First-principles data

NaAg4P2 (space group R-3m, rhombohedral) by GGA-PBEsol → density ρ 6.618 g/cm3, mean distance to the closest neighbouring atom 2.630 Å, unit-cell edge length a 4.312 Å, unit-cell parameter c 24.14 Å, mean distance d_avg of the 10 nearest atoms from the P site 2.831 Å
marcasite-type ruthenium diarsenide (space group Pnnm, orthorhombic) by GGA-PBE → density ρ 8.093 g/cm3, mean distance to the closest neighbouring atom 2.465 Å, unit-cell edge length a 5.483 Å, b-axis length 6.239 Å, unit-cell parameter c 3.010 Å, mean distance d_avg of the 6 nearest atoms from the Ru site 2.485 Å; vs experiment: density = 8.25 g/cm³ (marcasite, from X-ray cell), a = 5.428, b = 6.183, c = 2.969 Å (diffraction, on the paper's own axes)
cotunnite-type zirconia by r²SCAN → density ρ 6.744 g/cm3, mean distance to the closest neighbouring atom 2.151 Å, unit-cell edge length a 5.577 Å, b-axis length 3.350 Å, unit-cell parameter c 6.497 Å, mean distance d_avg of the 7 nearest atoms from the Zr site 2.195 Å; vs experiment: ZrO2 (monoclinic, P21/c): density = 5.7 g/cm³ (given as specific gravity)
ordered InP0.5As0.5 (space group F-43m, cubic) by GGA-PBEsol → density ρ 5.200 g/cm3, mean distance to the closest neighbouring atom 2.575 Å, unit-cell edge length a 11.97 Å, mean distance d_avg of the 4 nearest atoms from the In site 2.592 Å
Mg6Cd2CN (space group P4/mmm, tetragonal) by GGA-PBE → density ρ 3.811 g/cm3, mean distance to the closest neighbouring atom 2.377 Å, unit-cell edge length a 4.410 Å, unit-cell parameter c 8.885 Å, mean distance d_avg of the 2 nearest atoms from the Mg site 2.211 Å
CaTaO3 (space group Pm-3m, cubic) by GGA-PBEsol → density ρ 7.048 g/cm3, mean distance to the closest neighbouring atom 2.159 Å, unit-cell edge length a 3.987 Å, mean distance d_avg of the 12 nearest atoms from the Ca site 2.819 Å
LiFeAs2O7 (space group C2, monoclinic) by GGA-PBE → density ρ 4.021 g/cm3, mean distance to the closest neighbouring atom 1.768 Å, unit-cell edge length a 6.793 Å, b-axis length 8.430 Å, unit-cell parameter c 4.834 Å, β (conventional cell) 104.4 deg
Zr2HfSnTe8 (space group P2/m) by GGA-PBE → density ρ 6.192 g/cm3, mean distance to the closest neighbouring atom 2.903 Å, b-axis length 8.124 Å, β (conventional cell) 90.06 deg, mean distance d_avg of the 6 nearest atoms from the Hf site 2.886 Å